Computed values

Compound & Space group & System & Method & Remark & Result & measured \\
\hline
wurtzite MgTe & - & under an applied pressure of 6 GPa & r2SCAN & - & calculated smallest direct gap 3.801 eV & MgTe (β, wurtzite, P63mc) at ambient pressure: band gap 3.49 eV (direct) \\
Ga8CuY2 & P4/mmm, tetragonal & uniaxially strained by -0.5% along [100] & LDA & - & calculated Eg 0.0 eV & - \\
CoSbS & P2_13, cubic & biaxially strained by -2.4% in the (001) plane & PW91 & - & lowest zone-centre optic mode frequency (negative when imaginary) 116.4 cm⁻¹ & - \\
RuCo2Si6 & P-3m1 & - & MACE-MPA-0 (machine-learned potential) & - & C44 46.85 GPa; Voigt-Reuss-Hill Poisson ratio ν_VRH 0.406; polycrystalline longitudinal elastic wave velocity vl 6.480 km/s; transverse elastic wave velocity in the polycrystal 2.572 km/s; Debye temperature from elastic constants 362.7 K & - \\
ZnBaNF & P4/nmm, tetragonal & - & PBEsol+D3 & - & calculated smallest direct gap 1.474 eV & - \\
Pb2Tl & P6/mmm, hexagonal & - & r2SCAN & doubtful: differences from other cells or methods may come from unequal k-meshes, smearings or other settings; without LO-TO splitting & top zone-centre optical mode 78 cm⁻¹ & - \\
diamond cubic Sn & - & under an applied pressure of 4 GPa & PBEsol & - & volume per atom 32 A^3/atom & Sn (Fd-3m) at ambient pressure: volume 34.19 Å³/atom (diffraction) \\
VMoP2 & Imm2, orthorhombic & - & rVV10 & - & N(E) within ~0.2 eV of EF 0.561 states/eV per atom; mean Fermi velocity ⟨vF⟩ 3.473 10⁵ m/s & - \\
Al2MgO4 & Imma, orthorhombic & biaxially strained by -1.2% in the (010) plane & PBE & - & volume per atom 9 A^3/atom & unstrained Al2MgO4 (Fd-3m): volume 9.42 Å³/atom (diffraction) \\
GaInN2 & P3m1, trigonal & - & PET-OMat-S (machine-learned potential) & without LO-TO splitting & top zone-centre optical mode 622 cm⁻¹ & - \\
HgGeNAs & P3m1, trigonal & - & LDA & - & enthalpy of formation 0.3 eV atom⁻¹ & - \\
Al2LuLaO6 & R32, rhombohedral & biaxially strained by +1% in the (0001) plane & PBE+D3(BJ) & - & hole eff. mass (directional harmonic avg.) 0.936 m0 & - \\